DFT results

Crystal	Symmetry	Case	Method	Cell volume per atom [Å³/atom]	measured
K4BeAs2	R-3m	-	DFT (r2SCAN)	34.3	volume 34.33 Å³/atom (diffraction)
Zr2InC MAX phase	P63/mmc	-	DFT (r2SCAN)	18.4	-
La₂YNb₃O₁₂	C2/c	-	DFT (r2SCAN)	13.4	-
ScPtAs	F4̄3m	-	r²SCAN+D4	19.0	-
Ba8Zr3O14	P2/c	-	DFT (r2SCAN)	17.9	-
SrAu₂O₂	I4₁/amd	-	DFT (r2SCAN)	17.5	-
PbMoO4	Pmn21	-	DFT (r2SCAN)	16.5	PbMoO4 (I41/a): volume 14.90 Å³/atom (diffraction)
BaBiSe	P4/nmm	-	DFT (PBE)	36.7	-
LaOsSi	P2₁3	-	DFT (r2SCAN)	22.2	-
K3YF6	Fm-3m	-	DFT (r2SCAN)	19.9	-
KTlF₂	Fm3̄m	-	DFT (r2SCAN)	18.0	-
TlMgMoO₄(OH)	Pna2₁	treated as non-magnetic	r²SCAN+rVV10	14.4	-
NH₄B₉N₉(BF₃)(B₂F₇)	P1	-	DFT (r2SCAN)	11.1	-
CaYPd₂	Fm3̄m	-	DFT (r2SCAN)	21.3	-
Ti4C3	C2/m	-	DFT (r2SCAN)	11.6	-
ThHg₆	P4/mmm	-	DFT (r2SCAN)	25.8	-
LiTi₂Al₅	P4/mmm	-	DFT (PBE)	15.6	-
Zr₂Be₃Si	P6̄m2	-	DFT (r2SCAN)	14.0	-
NaVWO₆	P1	-	DFT (r2SCAN)	12.0	-
NaLiPb2Te3	R3m	-	DFT (r2SCAN)	32.8	-
MgNiAs	Pnma	-	DFT (r2SCAN)	14.9	-
La₃HoO₄Te₂	P4mm	-	DFT (r2SCAN)	21.5	-
Cs₂HfI₆	P3̄m1	-	r²SCAN+rVV10	42.8	Cs2HfI6 (Fm-3m): volume 43.46 Å³/atom (diffraction)
LuNbCo₂Ge₄	Immm	-	DFT (r2SCAN)	15.8	-
Li₃In₂	R3̄m	-	DFT (r2SCAN)	18.9	volume 19.18 Å³/atom (diffraction)
CsPd2P2	I4/mmm	-	DFT (PBEsol)	23.3	-
KZnInCl4	Pnma	-	r²SCAN+rVV10	28.0	-
Cu₂ZnTiS₄	P4̄2m	-	r²SCAN+rVV10	18.7	-
NbWS	P4/nmm	-	DFT (r2SCAN)	16.9	-
TaMoN	P4/nmm	-	DFT (r2SCAN)	12.3	volume 12.34 Å³/atom (diffraction)
Y₃BiO₄Cl₄	Pmm2	-	r²SCAN+rVV10	17.2	-
BaAu5	P6/mmm	-	r²SCAN+rVV10	21.8	volume 21.23 Å³/atom (diffraction)